First-principles data

Within r2SCAN, monoclinic Zn4PbTe2Se3 (Cm) is found to have a cell volume per atom of 27.4 Å3/atom.
cubic Cs2S (Fm-3m) was studied in PET-OMat-S (machine-learned potential), where its directionally averaged lattice thermal conductivity κ_L at 300 K equals 1.144 W/mK and its mean phonon thermal conductivity κ_ph at 300 K, excluding phonon-isotope scattering equals 1.144 W/mK.
InTeS (Cmcm) was studied in TM, where its enthalpy of formation equals -0.40 eV/atom.
Within rev-vdW-DF2, trigonal Zr3S3SeTe2 (P31m) is found to have an enthalpy of formation of -1.43 eV/atom.
Within r2SCAN+D3(BJ)-ATM, orthorhombic Al4CO4 (Cmc21) ((001) plane strained biaxially by +1%, remaining dimensions unchanged) is found to have a static k value of 6.0.
Within r2SCAN, monoclinic Cd2Na2SSe2 (C2/m) is found to have a static k value of 10.2.
Within PBEsol, orthorhombic Al2LiTi3 (Cmmm) is found to have an electrical resistivity at 300 K of 30.6 μΩ cm.
trigonal Ca2SrF6 (P-31m) ((0001) plane strained biaxially by +1.6%, remaining dimensions unchanged) was studied in WC, where its E(ε) − E(0) equals 3.825 meV per atom and its mean in-plane stress (negative in compression) equals 2.262 GPa.
Within OFR2, orthorhombic ordered In0.5Ga0.5S (Ima2) is found to have a cell volume per atom of 23.3 Å3/atom.
tetragonal VLaO4 was studied in HSE06, where its theoretical electronic band gap equals 4.51 eV. Experiment gives VLaO4 (monoclinic monazite, P21/c) a band gap of 3.4 eV (powder, 300 K, diffuse reflectance).
In3GaSe4 (R3m) (-1.6% uniaxial strain along [11-20]) was studied in r2SCAN+D3(BJ) (remark: without LO-TO splitting), where its maximum zone-center phonon frequency (no LO-TO splitting) equals 265 cm⁻¹.
orthorhombic Hf2TiGe6 (C222) was studied in SevenNet-0 (machine-learned potential), where its θ_D^el equals 280.2 K.
Sr2OBrI (C2/m) was studied in r2SCAN+D4, where its m_e* equals 0.36 m0.
cubic ordered Mg0.75Hg0.25S (P-43m) was studied in PBEsol (remark: without LO-TO splitting), where its maximum zone-center phonon frequency (no LO-TO splitting) equals 343 cm⁻¹.
cinnabar (HgS) (P3221) ((11-20) biaxial strain, ε = +1.6%) was studied in HSE06+D3(BJ), where its lowest zone-center optical phonon frequency (negative if imaginary) equals 32.05 cm⁻¹.
Within r2SCAN, cubic AlPtV6 (Pm-3) is found to have a density of states within about 0.2 eV of the Fermi energy of 1.143 states/eV per atom.
Within r2SCAN, orthorhombic ZnNiRhCa2 (Imm2) (under 3 GPa) is found to have a cell volume per atom of 18.7 Å3/atom.
Within Stillinger-Weber (force field), Hg3SSe2 (Cc) is found to have a compression modulus of 57 GPa.
Within PBEsol, scheelite-type BiAsO4 ((110) plane strained biaxially by -1.5%, remaining dimensions unchanged) (remark: without LO-TO splitting) is found to have a maximum zone-center phonon frequency (no LO-TO splitting) of 796 cm⁻¹.
monoclinic Al2La2SeS3 (Cm) was studied in r2SCAN, where its m_e* equals 0.48 m0.
Within HSE06, Ti2TaNb3 (Cmmm) (remark: without LO-TO splitting) is found to have a maximum zone-center phonon frequency (no LO-TO splitting) of 223 cm⁻¹.
Within PET-OMAD-S+D3(BJ) (machine-learned potential), triclinic InPS3Se (P1) is found to have a compression modulus of 28 GPa.
BeZnSTe (R3m) (+1.6% uniaxial strain along [0001], other dimensions held) was studied in DD-RSH-CAM, where its theoretical direct gap E_g,dir equals 1.810 eV.
orthorhombic In3PSb2 (Imm2) was studied in r2SCAN (remark: without LO-TO splitting), where its maximum zone-center phonon frequency (no LO-TO splitting) equals 303 cm⁻¹.
tetragonal AlNi2Mg (P4/mmm) was studied in PBEsol, where its compression modulus equals 122 GPa.
orthorhombic PbGe3Si6 (Imm2) was studied in r2SCAN, where its cell volume per atom equals 22.5 Å3/atom.
Within DD-PBE0, LiFeF6 (P312) is found to have a magnetic moment per atom of 0.38 Bohr magnetons per atom.
Within optB88-vdW, trigonal Li2TeI6 (P-31m) is found to have a cell volume per atom of 36.4 Å3/atom.
Within HSE06, tetragonal AuLaSi (I-4m2) (remark: doubtful: it includes the strain energy of another functional's geometry) is found to have an enthalpy of formation of -0.88 eV/atom.
Au6AgPd (Cmmm) was studied in r2SCAN, where its cell volume per atom equals 17.1 Å3/atom.
Cd3In2GaP3Se3 (Cm) (+1.6% biaxial strain in the (010) plane, other dimensions held) was studied in r2SCAN, where its lowest zone-center optical phonon frequency (negative if imaginary) equals 48.17 cm⁻¹.
Kr (P63/mmc) (at 3 GPa) was studied in LDA, where its cell volume per atom equals 30.5 Å3/atom.